Crystal, Symmetry, System, Method, Remark, Result, experiment
cesium scandium double molybdate, P3̄m1, -, LDA, doubtful: it includes the strain energy of another functional's geometry, E_f -2.7 eV per atom, -
Bi₂O₂IBr, Pmn2₁, -, LDA, -, average electron effective mass 0.52 m_0, -
MgZnSe2, R3m, -, MACE-MPA-0+D3(BJ) (machine-learned potential), -, isotropic shear modulus μ (Hill approximation) 20.39 GPa; Young's modulus (Voigt–Reuss–Hill average) 54.60 GPa; C11 90.77 GPa; C12 43.21 GPa; C13 35.41 GPa; C33 97.96 GPa, -
(110)-oriented zinc-blende tin monocarbide surface, -, 7.1 Å film with H-terminated surfaces, LDA, -, E_vac − E_VBM 4.7 eV, -
Zn₃In₂S₆, P3m1, "neutral zinc vacancy defect (site 3 of 3), cell size N_atoms = 33", r2SCAN+D3(BJ), "doubtful: the moment doesn't fit the electron count, so bands are partly filled on this k-mesh", total spin magnetic moment of the cell 0.843 μB; maximum atom-resolved spin moment 0.071 μB, -
HgZnSeTe, P3m1, -, Stillinger-Weber (force field), -, V/N 28 Å^3/atom, -
(100)-oriented Pt₂GeSi surface, Pmn2₁, film thickness 3.6 Å, PBEsol, -, γ_surf 1.1 J m-2, -
Pb4Se3S, Pm-3m, -, PBE, -, isotropic shear modulus μ (Hill approximation) 27.06 GPa; Young's modulus (Voigt–Reuss–Hill average) 68.24 GPa; excess enthalpy over a mechanical mixture of Fm3̄m PbS and Fm3̄m PbSe 9.261 meV per atom; Poisson's ratio (Voigt–Reuss–Hill average) 0.261; v_L (polycrystal) 3.286 km s⁻¹; polycrystalline transverse sound velocity 1.868 km s⁻¹, -
(101̄0)-oriented Mg₂Sc surface, P6₃/mmc, film thickness 5.5 Å, PBEsol, -, γ_surf 0.9 J m-2, -
In₅Al₃P₂Sb₆, Pm, "phosphorus-site nitrogen (next to 3 Al and 1 In), substituted fraction x = 1/4", PBEsol, -, substitutional energy 0.8 eV, -
PdCoIr₂Si₈, Cmmm, "iridium-site platinum, substituted fraction x = 1/4", PW91, doubtful: it includes the strain energy of another functional's geometry, substitutional energy 0.2 eV, -
disilicon dinitride oxide, Cmc2₁, -, MACE-MPA-0 (machine-learned potential), -, V/N 12 Å^3/atom, volume = 11.81 Å³/atom (diffraction)
(101̄0)-oriented lithium gallium disulfide surface, P3̄m1, film thickness 18.3 Å, PW91, doubtful: it includes the strain energy of another functional's geometry, γ_surf 0.4 J m-2, -
MoReS₄, Pmma, "two-dimensional (2D) nanosheet, 1 layer thick", PBE+D3(BJ), -, density of states N(E) averaged over approximately E_F ± 0.2 eV 0.511 states/eV per atom, -
herzenbergite (stannous sulfide), -, "(010) face, film thickness 6.0 Å", PBE, -, mean nearest-neighbor separation 2.508 Å; extent of the slab's atomic coordinates along the surface normal 3.799 Å; minimum interatomic distance 2.424 Å, -
InGa₃AlP₂As₃, Cm, -, PBEsol, -, E_f -0.3 eV per atom, -
(100)-oriented SnGeO₄ surface, P4̄2₁m, film thickness 4.7 Å, PBE, -, E_vac − E_VBM 7.9 eV, -
(110)-oriented zinc-blende gallium monophosphide surface, -, film thickness 13.5 Å, HSE06@PBE, -, computed smallest valence-to-conduction band gap at the same k-point 2.420 eV, "bulk GaP (sphalerite, F-43m): smallest direct gap = 2.9 eV"
Ni2GeSi, Pmc21, "(010) surface, 11.2 Å film", BLYP, -, electron work function 3.8 eV, -
Ag₄Al, R3̄m, "silver-site indium (next to 9 Ag and 3 Al), dopant: In, 3.57%", r2SCAN, -, density of states N(E) averaged over approximately E_F ± 0.4 eV 0.273 states/eV per atom, -
(112̄0)-oriented Pb₂SSe surface, R3̄m, film thickness 4.2 Å, WC, -, EA 3.0 eV, -
CoAg₃, Pm3̄m, -, WC, -, maximum atom-resolved spin moment 1.704 μB, -
Pb₄FeRuTa₂O₁₂, I4/mmm, -, r2SCAN, -, density of states N(E) averaged over approximately E_F ± 0.4 eV 0.119 states/eV per atom; electron spin polarization in an energy window around E_F -96.12 %; maximum atom-resolved spin moment 3.736 μB, -
PbBrI, R3m, "two-dimensional (2D) nanosheet, 1 layer thick", LDA, -, cleavage energy E_cl 0.2 J m-2, -